First-principles data

Formula & Space group & Case & observed & Functional & Remark & Result \\
\hline
Sc2PbSnO6 & R3 & +3% biaxial strain in the (0001) plane & - & HSE & without LO-TO splitting & top zone-centre optical mode 630 1/cm \\
V5Fe & Cmmm & - & - & r2SCAN+rVV10 & - & electronic density of states near the Fermi level (within about 0.2 eV) 0.965 states/eV per atom \\
TiCl4 & I-42m & - & TiCl4 (P21/c): volume 29.62 Å³/atom (150 K, diffraction) & HSE06+D3 & - & V/N 32.5 Å³ per atom \\
Na2GeMoN4 & I-4 & - & - & BLYP & - & calculated band gap 1.75 eV \\
Rb2AuH5 & I4mm & +1.2% biaxial strain in the (001) plane & - & WC & without LO-TO splitting & top zone-centre optical mode 2042 1/cm \\
MgNi2Ga & P4/mmm & on the lattice of MgPd2Ga & - & HSE & - & electronic density of states near the Fermi level (within about 0.2 eV) 0.279 states/eV per atom; spin polarization around the Fermi energy -12.14 %; maximum spin magnetic moment on a single atom 0.562 μB \\
AgZnBiO4 & I-4 & - & - & GGA-PBEsol & - & lowest zone-center optical phonon frequency (negative if imaginary) 41.53 1/cm \\
HfGeSi2O8 & Immm & - & - & r²SCAN & - & electron band mass 0.39 m_0 \\
LaYGa2 & Amm2 & - & - & DFT-LDA & - & V/N 24.3 Å³ per atom \\
RhNiCuSn & F-43m & on the lattice of RhNiCuGa & - & GGA-PBEsol & doubtful & total magnetic moment per atom 0.00 μ_B/atom \\
GaPSSe3 & P1 & - & - & PET-MAD-S 1.6 (machine-learned potential) & - & E_f -0.41 eV atom⁻¹ \\
C2HgN2S2 & P21/c & on the lattice of C2HgN2Se2 & unstrained C2HgN2S2 (C2/m): highest zone-centre phonon 2112 cm⁻¹ (Raman spectroscopy) & rVV10 & without LO-TO splitting & top zone-centre optical mode 2106 1/cm \\
fluorite-type NiSi2 & - & +3.6% biaxial strain in the (111) plane & - & GGA-PBEsol & - & ρλ perpendicular to the c-axis 10.57 10⁻¹⁶ Ω m²; c-axis resistivity scaling figure of merit (ρ0λ) 14.15 10⁻¹⁶ Ω m²; energy difference ΔE with respect to the unstrained lattice 27.56 meV per atom; average in-plane stress (tensile positive) 9.369 GPa \\
Rb3NaLiI5 & Imm2 & - & - & GGA-PBEsol & - & electron band mass 0.29 m_0 \\
TaMn4Os & F-43m & - & - & RPA@r2SCAN & - & E_f -0.13 eV atom⁻¹ \\
TiAs2O6F2 & P-3m1 & - & - & SevenNet-0+D3(BJ) (machine-learned potential) & - & V/N 14.7 Å³ per atom \\
lonsdaleite-type Sn & - & -1% biaxial strain in the (0001) plane & unstrained Sn (I41/amd): volume 27.05 Å³/atom (diffraction) & GFN1-xTB (tight binding) & - & V/N 34.1 Å³ per atom \\
W3N2 & R-3c & - & - & r²SCAN & doubtful: two programs disagree under PBEsol & lattice parameter c 15.78 angstrom \\
Pb2ZnSeS2 & C2/c & - & - & vdW-DF-cx & - & V/N 23.8 Å³ per atom \\
Na2PdSe2 & Cmc21 & - & - & r²SCAN & - & calculated band gap 0.91 eV \\
BaLaAl2Ge2 & P-3m1 & - & - & DFT-LDA & - & electronic density of states near the Fermi level (within about 0.2 eV) 0.458 states/eV per atom \\
Ag2HgSiS4 & I-42m & - & - & PET-OMat-S (machine-learned potential) & - & E_f -0.33 eV atom⁻¹ \\
rutile GeO2 & P42/mnm & - & - & SevenNet-l3i5+D3(BJ) (machine-learned potential) & - & lowest zone-center optical phonon frequency (negative if imaginary) 146.4 1/cm \\
Rb2PdP2 & Cmcm & - & - & MACE-MPA-0 (machine-learned potential) & - & V/N 29.9 Å³ per atom \\